Crystal; Symmetry; experiment; Functional; Remark; Result
cubic perovskite NiNdO3; -; -; DFT-PBEsol; not the ground state; "D_calc 8.008 g/cm3; mean nearest-neighbor separation 2.021 Å; length of lattice vector a 3.733 Å; ⟨d⟩ from the Ni site to its 6 NNs 1.867 Å"
calcium bismuth niobium oxide (Ca2BiNbO6); #38; -; DFT (r2SCAN); -; "D_calc 3.778 g/cm3; mean nearest-neighbor separation 2.001 Å; length of lattice vector a 7.421 Å; unit-cell parameter b 5.958 Å; lattice parameter c 9.504 Å; ⟨d⟩ from the Ca site to its 3 NNs 2.319 Å"
YAl2InN4; I-4m2; -; DFT-PBEsol; -; "D_calc 5.852 g/cm3; mean nearest-neighbor separation 2.033 Å; length of lattice vector a 4.557 Å; lattice parameter c 8.571 Å; ⟨d⟩ from the Al site to its 6 NNs 2.174 Å"
WSiC2; Pm; -; DFT (LDA); -; "D_calc 8.665 g/cm3; mean nearest-neighbor separation 1.902 Å; length of lattice vector a 5.613 Å; unit-cell parameter b 3.097 Å; lattice parameter c 13.02 Å; interaxial angle β in the conventional cell 92.27 deg"
potassium tantalate; #221; density 6.97 g/cm³ (perovskite), a = 3.989 Å (perovskite, cubic, 298 K); DFT-PBE; -; "D_calc 6.808 g/cm3; mean nearest-neighbor separation 2.181 Å; length of lattice vector a 4.029 Å; ⟨d⟩ from the K site to its 12 NNs 2.849 Å"
platinum diarsenide; #58; PtAs2 (sperrylite, Pa-3): density 10.58 g/cm³ (natural crystal); DFT-PBEsol; -; "D_calc 10.31 g/cm3; mean nearest-neighbor separation 2.457 Å; length of lattice vector a 4.791 Å; unit-cell parameter b 6.006 Å; lattice parameter c 3.863 Å; ⟨d⟩ from the Pt site to its 6 NNs 2.494 Å"
intermetallic Au4Pd5Sn3; #156; -; DFT-PBEsol; -; "D_calc 13.76 g/cm3; mean nearest-neighbor separation 2.747 Å; length of lattice vector a 4.562 Å; lattice parameter c 11.22 Å; ⟨d⟩ from the Pd site to its 14 NNs 2.982 Å"
ZrSi3O8; #42; -; DFT (r2SCAN); -; "D_calc 2.052 g/cm3; mean nearest-neighbor separation 1.638 Å; length of lattice vector a 5.447 Å; unit-cell parameter b 12.93 Å; lattice parameter c 13.96 Å; ⟨d⟩ from the Zr site to its 4 NNs 1.943 Å"
hafnium tin oxide (Hf3SnO8); #47; -; DFT-PBEsol; -; "D_calc 10.15 g/cm3; mean nearest-neighbor separation 2.173 Å; length of lattice vector a 3.536 Å; unit-cell parameter b 5.040 Å; lattice parameter c 7.182 Å; ⟨d⟩ from the Sn site to its 8 NNs 2.192 Å"
calcium copper phosphide (CaCuP); #194; a = 4.06, c = 7.811 Å (powder XRD); DFT-PBE; -; "D_calc 3.984 g/cm3; mean nearest-neighbor separation 2.576 Å; length of lattice vector a 4.042 Å; lattice parameter c 7.931 Å; ⟨d⟩ from the Ca site to its 12 NNs 3.062 Å"
InGaP2; P4/mmm; -; DFT (r2SCAN); -; "D_calc 5.020 g/cm3; mean nearest-neighbor separation 2.603 Å; length of lattice vector a 3.497 Å; lattice parameter c 6.667 Å; ⟨d⟩ from the P site to its 9 NNs 2.928 Å"
ordered HgS0.5Se0.5; #115; -; DFT-PBE; -; "D_calc 7.362 g/cm3; mean nearest-neighbor separation 2.637 Å; length of lattice vector a 4.337 Å; lattice parameter c 6.142 Å; ⟨d⟩ from the Hg site to its 4 NNs 2.658 Å"